Calculated properties

| Compound | Symmetry | Case | Theory | Volume [Å³ per atom] | lab value |
|---|---|---|---|---|---|
| tetragonal ZrAgGe$_2$ | P4/nmm, no. 129 | - | SevenNet-l3i5 (machine-learned potential) | 18.6 | - |
| tetragonal Ni$_2$CuSn | I4/mmm, no. 139 | (001) biaxial strain, ε = -2% | r2SCAN+rVV10 | 12.6 | unstrained Ni2CuSn (Fm-3m): volume 13.05 Å³/atom (diffraction) |